Calculated properties

Formula  Space group  Case  Method  Remark  Result  measured
tetragonal CsMnP  P4/nmm, tetragonal  alternating spin-up and spin-down (001) planes  DFT-PBEsol  -  lattice constant a 3.807 Å; length of lattice vector c 12.12 Å; density 4.136 g cm⁻³; avg. NN distance r_NN 2.645 Å  CsMnP (P4/nmm): a = 4.28, c = 8.737 Å (diffraction)
monoclinic CoPt2NiSi4  Pm, monoclinic  uniaxially strained by -3% along [001]  DFT-PBEsol  -  lattice constant a 5.333 Å; unit cell dimension b 3.457 Å; length of lattice vector c 5.664 Å; density 9.862 g cm⁻³; avg. NN distance r_NN 2.294 Å; minimum first-shell coordination distance d_min of Co 2.246 Å  -
trigonal MoReS3Te  P3m1, trigonal  under 1.5 GPa  PBE+D3(BJ)  -  lattice constant a 3.263 Å; length of lattice vector c 12.02 Å; density 7.577 g cm⁻³; avg. NN distance r_NN 2.446 Å; minimum first-shell coordination distance d_min of Mo 2.401 Å; longest Mo–neighbour distance in the first coordination sphere 2.704 Å  -
1T-TaS2  P-3m1  -1% uniaxial strain along [1-100]  PBE+D3(BJ)  -  lattice constant a 3.304 Å; length of lattice vector c 5.793 Å; density 7.386 g cm⁻³; avg. NN distance r_NN 2.460 Å; minimum first-shell coordination distance d_min of Ta 2.460 Å; longest Ta–neighbour distance in the first coordination sphere 2.465 Å  unstrained TaS2 (1T, P-3m1): a = 3.365 Å; unstrained TaS2 (1s, P-3m1): density 7.16 g/cm³ (x-ray)
trigonal Mg2Zn4SSe5  P3m1, trigonal  -0.8% (0001) biaxial strain  DFT-PBE  -  lattice constant a 4.039 Å; length of lattice vector c 20.22 Å; density 4.285 g cm⁻³; avg. NN distance r_NN 2.469 Å; minimum first-shell coordination distance d_min of Mg 2.530 Å; longest Mg–neighbour distance in the first coordination sphere 2.601 Å  -
Ga4Te2SeS  -  ultrathin sheet  DFT (LDA)  -  lattice constant a 3.833 Å; unit cell dimension b 6.582 Å; avg. NN distance r_NN 2.442 Å; thickness t measured between outermost atomic centres 5.122 Å; minimum first-shell coordination distance d_min of Te 2.602 Å; longest Te–neighbour distance in the first coordination sphere 2.635 Å  -
CuAu-I-type Ga2AsSb  -  uniaxially strained by -0.5% along [001]  DFT-PBE  -  lattice constant a 4.242 Å; length of lattice vector c 5.957 Å; density 5.206 g cm⁻³; avg. NN distance r_NN 2.564 Å; minimum first-shell coordination distance d_min of Sb 2.651 Å; longest Sb–neighbour distance in the first coordination sphere 2.651 Å  -
trigonal Sc2Ge2Te5  P-3m1, trigonal  +2.4% (0001) biaxial strain  rev-vdW-DF2  -  lattice constant a 4.269 Å; length of lattice vector c 16.77 Å; density 5.479 g cm⁻³; avg. NN distance r_NN 2.940 Å; minimum first-shell coordination distance d_min of Sc 2.861 Å; longest Sc–neighbour distance in the first coordination sphere 3.092 Å  -
hexagonal Ge2Sb2Te5  P-3m1  -3% biaxial strain in the (0001) plane  rev-vdW-DF2  -  lattice constant a 4.141 Å; length of lattice vector c 17.66 Å; density 6.502 g cm⁻³; avg. NN distance r_NN 2.959 Å; minimum first-shell coordination distance d_min of Sb 2.976 Å; longest Sb–neighbour distance in the first coordination sphere 3.175 Å  unstrained Ge2Sb2Te5 (trigonal, P-3m1): a = 4.224 Å, density 6.441 g/cm³ (X-ray density)
trigonal CdZn3S4  P3m1, trigonal  -  DFT-PBE  -  lattice constant a 3.919 Å; length of lattice vector c 12.94 Å; density 4.215 g cm⁻³; avg. NN distance r_NN 2.377 Å; minimum first-shell coordination distance d_min of Zn 2.349 Å; longest Zn–neighbour distance in the first coordination sphere 2.388 Å  -
tetragonal Pb4SnSe5  I4/mmm, tetragonal  -  DFT-PBEsol  -  lattice constant a 4.294 Å; length of lattice vector c 30.37 Å; density 7.962 g cm⁻³; avg. NN distance r_NN 3.015 Å  -
Sn2Ge3Te5  Cm  +1.6% biaxial strain in the (001) plane  DFT-PBE  -  lattice constant a 14.77 Å; unit cell dimension b 4.402 Å; length of lattice vector c 10.63 Å; density 6.023 g cm⁻³; avg. NN distance r_NN 2.898 Å; minimum first-shell coordination distance d_min of Ge 2.823 Å  -
hexagonal CsVBr3  P63/mmc, hexagonal  -1.5% (0001) biaxial strain  DFT-PBEsol  -  lattice constant a 7.348 Å; length of lattice vector c 6.427 Å; density 4.681 g cm⁻³; avg. NN distance r_NN 2.817 Å; minimum first-shell coordination distance d_min of V 2.602 Å; longest V–neighbour distance in the first coordination sphere 2.602 Å  unstrained CsVBr3 (P63/mmc): a = 7.57, c = 6.32 Å (diffraction)
hexagonal Ta2WCN2  P-6m2, hexagonal  -  DFT-PBEsol  -  lattice constant a 2.928 Å; length of lattice vector c 8.602 Å; density 15.23 g cm⁻³; avg. NN distance r_NN 2.186 Å  -
tetragonal La2Mn3AuSi4  P-4m2, tetragonal  +0.5% (001) biaxial strain  DFT (LDA)  -  lattice constant a 4.074 Å; length of lattice vector c 10.11 Å; density 7.443 g cm⁻³; avg. NN distance r_NN 2.542 Å; minimum first-shell coordination distance d_min of Si 2.329 Å; longest Si–neighbour distance in the first coordination sphere 2.557 Å  -
wurtzite gallium monoarsenide  -  -  DFT-PBEsol  -  lattice constant a 3.992 Å; length of lattice vector c 6.578 Å; density 5.293 g cm⁻³; avg. NN distance r_NN 2.449 Å  a = 3.989, c = 6.564 Å (powder); GaAs (zincblende, F-43m): density 5.316 g/cm³ (300 K)
orthorhombic CoNi2RhAl4  Pmmm, orthorhombic  -  DFT-PBEsol  -  lattice constant a 2.886 Å; unit cell dimension b 5.765 Å; length of lattice vector c 5.776 Å; density 6.690 g cm⁻³; avg. NN distance r_NN 2.479 Å  -
orthorhombic cobalt digermanide (CoGe2)  Cmce, orthorhombic  -  DFT-PBEsol  -  lattice constant a 10.75 Å; unit cell dimension b 5.589 Å; length of lattice vector c 5.593 Å; density 8.070 g cm⁻³; avg. NN distance r_NN 2.441 Å; shortest interatomic distance involving Co 2.436 Å  CoGe2 (face-centered orthorhombic): density 7.5 g/cm³
tetragonal Ba2GdB16C2  P4/mmm, tetragonal  -  PBE+U  -  lattice constant a 4.220 Å; length of lattice vector c 12.20 Å  -
tetragonal SrSbP  P4/nmm, tetragonal  +0.8% (001) biaxial strain  DFT (r2SCAN)  -  lattice constant a 4.481 Å; length of lattice vector c 8.811 Å; density 4.511 g cm⁻³; avg. NN distance r_NN 2.653 Å; minimum first-shell coordination distance d_min of Sr 3.035 Å; longest Sr–neighbour distance in the first coordination sphere 3.314 Å  -
monoclinic WAl4  Cm, monoclinic  uniaxially strained by +1% along [001]  DFT (r2SCAN)  -  lattice constant a 5.236 Å; unit cell dimension b 17.64 Å; length of lattice vector c 5.251 Å; density 6.086 g cm⁻³; avg. NN distance r_NN 2.610 Å; minimum first-shell coordination distance d_min of Al 2.541 Å  unstrained WAl4 (Cm): density 6.04 g/cm³ (X-ray)
hexagonal NbMoSe2Te2  P-6m2, hexagonal  +2% (0001) biaxial strain  rev-vdW-DF2  -  lattice constant a 3.564 Å; length of lattice vector c 13.12 Å; density 6.924 g cm⁻³; avg. NN distance r_NN 2.683 Å; minimum first-shell coordination distance d_min of Mo 2.735 Å; longest Mo–neighbour distance in the first coordination sphere 2.735 Å  -
orthorhombic Ba2ZrTiO6  Pmm2, orthorhombic  -  DFT-PBE  -  lattice constant a 4.148 Å; unit cell dimension b 8.197 Å; length of lattice vector c 4.229 Å; density 5.888 g cm⁻³; avg. NN distance r_NN 2.158 Å; minimum first-shell coordination distance d_min of O 1.815 Å  -
W3Mo2CrN6  C2/m  -1.2% biaxial strain in the (001) plane  DFT-PBE  -  lattice constant a 12.17 Å; unit cell dimension b 2.829 Å; length of lattice vector c 7.527 Å; density 12.39 g cm⁻³; avg. NN distance r_NN 2.124 Å; minimum first-shell coordination distance d_min of N 2.085 Å  -
orthorhombic Ag3LiS2  Ibam, orthorhombic  uniaxially strained by +1.5% along [100]  DFT-PBEsol  -  lattice constant a 6.893 Å; unit cell dimension b 11.72 Å; length of lattice vector c 6.177 Å; density 5.255 g cm⁻³; avg. NN distance r_NN 2.354 Å; minimum first-shell coordination distance d_min of Li 2.420 Å  -
orthorhombic SiCO4  C2221, orthorhombic  uniaxially strained by -2.4% along [001]  DFT-PBEsol  -  lattice constant a 6.286 Å; unit cell dimension b 6.285 Å; length of lattice vector c 6.088 Å; density 2.875 g cm⁻³; avg. NN distance r_NN 1.425 Å; minimum first-shell coordination distance d_min of Si 1.628 Å  -
emplectite (CuBiS2)  -  -  DFT-PBEsol  -  lattice constant a 6.164 Å; unit cell dimension b 3.884 Å; length of lattice vector c 14.18 Å; density 6.585 g cm⁻³; avg. NN distance r_NN 2.352 Å  a = 6.134, b = 3.911, c = 14.548 Å (diffraction, on the paper's own axes), density 6.393 g/cm³ (emplectite, calculated from cell, X-ray)
monoclinic Ta3Nb4N7  C2/m, monoclinic  under 3 GPa  DFT-PBEsol  -  lattice constant a 13.35 Å; unit cell dimension b 3.083 Å; length of lattice vector c 7.651 Å; density 11.52 g cm⁻³; avg. NN distance r_NN 2.159 Å; minimum first-shell coordination distance d_min of Ta 2.145 Å  -
rhombohedral ScBiFe2O6  R3, rhombohedral  +1.5% (0001) biaxial strain  DFT-PBEsol  -  lattice constant a 5.362 Å; length of lattice vector c 13.38 Å; density 6.901 g cm⁻³; avg. NN distance r_NN 2.000 Å; minimum first-shell coordination distance d_min of Bi 2.322 Å; longest Bi–neighbour distance in the first coordination sphere 2.422 Å  -
NbMo3Se8  Pmm2  -3% uniaxial strain along [001]  r2SCAN+D3(BJ)  -  lattice constant a 3.372 Å; unit cell dimension b 12.93 Å; length of lattice vector c 5.620 Å; density 6.861 g cm⁻³; avg. NN distance r_NN 2.519 Å; minimum first-shell coordination distance d_min of Nb 2.559 Å  -
CuPt-ordered Ga2PAs  -  +2% (0001) biaxial strain  DFT-PBEsol  -  lattice constant a 4.000 Å; length of lattice vector c 19.06 Å; density 4.628 g cm⁻³; avg. NN distance r_NN 2.397 Å; minimum first-shell coordination distance d_min of Ga 2.358 Å; longest Ga–neighbour distance in the first coordination sphere 2.451 Å  -
orthorhombic MnFeNi  Imm2, orthorhombic  -1.2% (001) biaxial strain  DFT-PBEsol  doubtful  lattice constant a 2.382 Å; unit cell dimension b 3.420 Å; length of lattice vector c 7.339 Å; density 9.413 g cm⁻³; avg. NN distance r_NN 2.382 Å; minimum first-shell coordination distance d_min of Mn 2.382 Å  -